Within hybrid DFT (HSE06), Zn4SeS3 (P-43m) is found to have a volume of 20.7 Å³ per atom. SrAgTeCl (P4/nmm) was studied in r²SCAN+rVV10, where its volume equals 26.3 Å³ per atom. CdF2 (I41/amd) was studied in r²SCAN+D4, where its volume equals 17.2 Å³ per atom. Experiment gives CdF2 (Fm-3m) a volume of 13.03 Å³/atom (diffraction). CuBS2 (Pna21) was studied in DFT (r2SCAN), where its volume equals 14.1 Å³ per atom. KAu3Si (R-3m) was studied in DFT (r2SCAN), where its volume equals 24.7 Å³ per atom. BeB2C2 (Imm2) was studied in hybrid DFT (HSE06), where its volume equals 7.8 Å³ per atom. Within DFT (PBE), Li2MoO4 (P63) is found to have a volume of 18.1 Å³ per atom. Experiment gives Li2MoO4 (R-3) a volume of 13.49 Å³/atom (150 K, diffraction). Within r²SCAN+rVV10, Y2Se3 (Cmmm) is found to have a volume of 28.1 Å³ per atom. Within DFT (r2SCAN), Bi2Si2O7 (P-42_1m) (spin polarization neglected) is found to have a volume of 15.2 Å³ per atom. RbAlSn2Te6 (P1) was studied in r²SCAN+rVV10, where its volume equals 37.6 Å³ per atom. K2PbO3 (Cmc2_1) was studied in DFT (r2SCAN), where its volume equals 18.6 Å³ per atom. Measurements on K2PbO3 (P63/mcm) find a volume of 15.87 Å³/atom (diffraction). Within r²SCAN+U, Na2MnTeO6 (P-31c) is found to have a volume of 11.9 Å³ per atom.